Calculated properties

DFT (PBEsol) run on Bi₆SSe₄Te₄, two-dimensional (2D) nanosheet finished: mean electron mass = 0.10 m_e
DFT (PBEsol) run on ordered PbS₀.₂₅Se₀.₅Te₀.₂₅ in C2/m finished: lattice constant a = 14.39 Å, lattice constant b = 4.333 Å, lattice constant c = 7.481 Å, density = 8.287 g/cm³, mean distance to the nearest neighbour = 3.026 Å, β of the conventional cell = 99.84 °
DFT (PBEsol) run on ordered W₀.₅Mo₀.₅N in P3m1, biaxial ε∥ = +1%, (0001) plane finished: density of states within about 0.4 eV of the Fermi level = 0.388 states/eV per atom, energy relative to the unstrained cell = 4.525 meV/atom, mean in-plane stress, positive in tension = 7.408 GPa
SCAN run on PbBr₂ (lead dibromide) in P6₃mc finished: theoretical smallest direct gap = 2.815 eV; vs experiment: PbBr2 (Pnma): optical gap = 3.93 eV (8 K, two-photon excitation spectroscopy)
PBE+D3(BJ) run on 3R-WS2 in R3m, +2% uniaxial strain along [0001] finished: mean electron mass = 0.53 m_e
PET-OMat-S (machine-learned potential) run on VTaN₂ in P3m1 (remark: doubtful: it relaxed to a cell whose proportions differ from the given one's by over 8%) finished: lowest optical phonon at the zone centre (negative if imaginary) = 108.6 cm⁻¹
TPSS run on cubic BaPbO3 in Pm-3m (remark: doubtful) finished: density of states within about 0.2 eV of the Fermi level = 0.099 states/eV per atom
r2SCAN meta-GGA run on Cu₃Al₃InSc₂O₁₂ in Cm finished: mean distance from the Cu site to its 4 nearest neighbours = 1.960 Å